r2SCAN predicts that IrSc6SeTe (P-62c) has a theoretical VBM–CBM gap of 0.00 eV.

HSE06 gives scheelite-type ScVO4 (I41/a) (-2.4% uniaxial strain along [110]) a theoretical VBM–CBM gap of 3.87 eV. In the lab, unstrained ScVO4 (I41/amd) shows an optical gap of 3.49 eV (77 K, lowest band of the luminescence excitation spectrum).

PET-OMat-S (machine-learned potential) predicts that MgMnSi (P4/nmm) (-1.2% [001] uniaxial strain) has an E_strain of 0.983 meV per atom and a uniaxial stress (+ tensile, − compressive) of -1.664 GPa.

r2SCANh gives KCO2H (Cmcm) (+2% biaxial strain in the (100) plane) a theoretical smallest valence-to-conduction band gap at the same k-point of 5.746 eV and a median energy of optical excitations of 14.32 eV.

r2SCANh gives CdGe2S2Te (P-3m1) a theoretical smallest valence-to-conduction band gap at the same k-point of 1.627 eV.

r2SCAN+rVV10 predicts that Al2CoFe (I41/amd) (remark: doubtful) has an electronic DOS in a window of about ±0.4 eV centered on the Fermi energy of 0.550 states/eV per atom, a spin polarisation near the Fermi level of -59.76 %, a largest single-site spin moment (m_max) of 1.692 μ_B, an orbital moment of the most magnetic element of 0.044 μ_B and a relative energy vs. the P4/mmm ordering with 33% heteroatomic pairs of -7.342 meV per atom.

PBEsol predicts that Pt7Ni5 (Pmm2) has an a of 2.695 angstrom, a lattice parameter b of 8.002 angstrom, a c lattice constant of 7.400 angstrom, a calculated density of 17.26 g/cm^3, an average nearest-neighbor distance of 2.565 angstrom and a shortest Ni–neighbor distance in the first coordination shell of 2.533 angstrom.

HSE06 gives CdHg2Se5Zn2 (R3m) (lattice parameters set to CdHg2Zn2S5 values) a theoretical smallest valence-to-conduction band gap at the same k-point of 0.950 eV.